DFT results

At the r2SCAN meta-GGA level, Se_Cl in Cl2F4Rb2W (No. 12) (1 out of 8) shows a lattice parameter a of 12.26 Å, a lattice constant b of 6.262 Å, a c lattice constant of 5.119 Å, a d_avg (doped site to nearest atom) of 2.345 Å and a relative variation of the volume per atom of 1.892 %. According to DFT-LDA, S_i⁰ in MgS5SeZn5 (No. 8) (relative to the pure elements, supercell of 36 atoms) (remark: doubtful: it includes the strain energy of another functional's geometry) has an E_f of 1.07 eV. At the DFT-LDA level, ordered In0.25Al0.625Ga0.125Se0.5S0.5 (No. 8) shows a harmonic mean of the directional hole effective masses of 0.433 m_e. According to r2SCAN meta-GGA, Li_Si⁰ in BaLi2SiTe4 (No. 121) (relative to the pure elements, supercell of 32 atoms) has an E_f of 1.77 eV. At the HISS level, D024 Pt3Ti (No. 194) shows an average DOS within approximately ±0.4 eV of the Fermi level of 0.224 states/eV per atom. At the PBEsol+D3(BJ) level, Ge_P (site 1 of 3) in ordered Ga0.4Al0.6P (No. 119) (1 out of 25) (remark: doubtful: it includes the strain energy of another functional's geometry) shows a substitution energy E_sub of 2.13 eV. According to rMS-RPBEl, Mg substituting for Li (4-fold site) in K2Li3I5 (C2/m) (1 in 9) has a calculated max. energy gap near EF of 3.061 eV and a calculated occupied-unoccupied gap of 1.121 eV. According to MACE-MPA-0 (machine-learned potential), V_Hf⁰ (site 1 of 2) in AsHf (No. 160) (Hf-rich case, periodic cell with 28 atoms) has an E_f of 2.05 eV. According to r2SCAN meta-GGA, a (100) slab of CrHf2Si2 (No. 127) (16.0 Å slab) has an average DOS within approximately ±0.2 eV of the Fermi level of 0.627 states/eV per atom, a near-EF spin polarization of -18.53 % and a maximum local spin moment of 3.155 μ_B. According to r2SCAN meta-GGA, the (10-11) surface of Nb7Ir6 (R-3m) (8.9 Å film) has a calculated energy band gap of 0.00 eV. At the HSE06 hybrid DFT level, Ge2Si (No. 4) shows a V/N of 19.8 Å³ per atom. At the rev-vdW-DF2 level, a 2D slab of CdI6Pb2 (No. 162) (1-layer) shows a calculated energy band gap of 2.44 eV. According to DFT (PBEsol), the (10-10) surface of Sc4IrCu2Al (R-3m) (4.0 Å film) has an E_surf of 1.65 J m⁻². According to HSE12s+SOC, As substituting for O in a sheet of OsTlOCl4 (1 in 4) has an average DOS within approximately ±0.4 eV of the Fermi level of 0.218 states/eV per atom. At the HSE06 hybrid DFT level, CoNi3Ti8 (No. 12) (remark: doubtful: a missing or small moment may come from starting with too little spin, or none) shows a ΔEf of -0.22 eV/atom. According to r2SCAN meta-GGA, the (010) surface of Sn5S6 (C2/m) (11.2 Å film) has an electron affinity of 4.34 eV. According to PBEsol+DMFT, Li_Fe in iron trigallide (No. 136) (1 out of 8) has a long-time d-shell moment in the paramagnet (maximum over sites) of 0.166 μ_B and a largest unscreened (instantaneous) d-shell local moment of 1.654 μ_B. At the PET-OMat-S (machine-learned potential) level, Zn_In in ordered In0.25Ga0.75N (No. 160) (1 out of 4) shows a substitution energy E_sub of 0.31 eV. At the r2SCAN meta-GGA level, Bi substituting for Mg (4-fold site) in Mg2SiO4 (Cmc21) (1 in 20) shows a substitution energy E_sub of 7.95 eV. According to BEEF-vdW, V_W⁰ in NbS8Ta2W (No. 156) (supercell of 48 atoms) (remark: doubtful: the cells may differ in a second way, such as a distortion that only some of them made, so their differences needn't come from the stated change) has an average DOS within approximately ±0.4 eV of the Fermi level of 0.632 states/eV per atom. At the PET-OMat-S (machine-learned potential) level, Ga_Mg in La2MgO6Si (No. 148) (1 out of 7) shows a substitution energy E_sub of 2.92 eV. According to HSE06 hybrid DFT, the (110) surface of Ag7Cu3 (P4/mmm) (8.1 Å film) has a vacuum work function of 4.13 eV. According to DFT-LDA, Br_Te (4-fold site) in Sc3Te4 (No. 55) (1 out of 16) (remark: doubtful: it includes the strain energy of another functional's geometry) has a substitution energy E_sub of -0.72 eV. According to PET-MAD-S 1.6 (machine-learned potential), Cd substituting for Sc in Sc2C (P-3m1) (1 in 18) has a substitution energy E_sub of 1.28 eV. At the r2SCAN meta-GGA level, S_Ge in diamond-cubic germanium (No. 227) (1 out of 54) shows an average DOS within approximately ±0.4 eV of the Fermi level of 0.101 states/eV per atom. According to PET-OMat-S (machine-learned potential), a (010) slab of CuLaSrTe3 (No. 11) (8.7 Å slab) has an E_surf of 0.44 J m⁻². At the DFT (PBEsol) level, a neutral Al-on-Ga antisite (site 1 of 3) in YGa6AlN8 (P-42m) (32-atom cell, from the pure elements) shows an E_f of -1.71 eV. At the HSE12s level, Zr_Hf in Cr3Hf2Si (No. 194) (1 out of 12) shows an average DOS within approximately ±0.4 eV of the Fermi level of 0.660 states/eV per atom. At the vdW-DF-cx level, Be2GeSiAs4 (I-4) (remark: doubtful: it includes the strain energy of another functional's geometry) shows a ΔEf of -0.18 eV/atom. According to TASK, a (100) slab of lanthanum diselenide (No. 71) (8.6 Å slab) has a calculated energy band gap of 1.35 eV. Measurements on LaSe2 (P21/c) find a band gap of 1.06 eV (film, optical transmission). According to r2SCAN meta-GGA, Ga2BAs3 (I-4m2) has a V/N of 19.5 Å³ per atom. According to DFT (PBEsol), Nb_W in CrN2W (No. 8) (1 out of 8) has an average DOS within approximately ±0.4 eV of the Fermi level of 0.438 states/eV per atom, a net μ_spin per cell of 0.091 μ_B and a maximum local spin moment of 2.095 μ_B.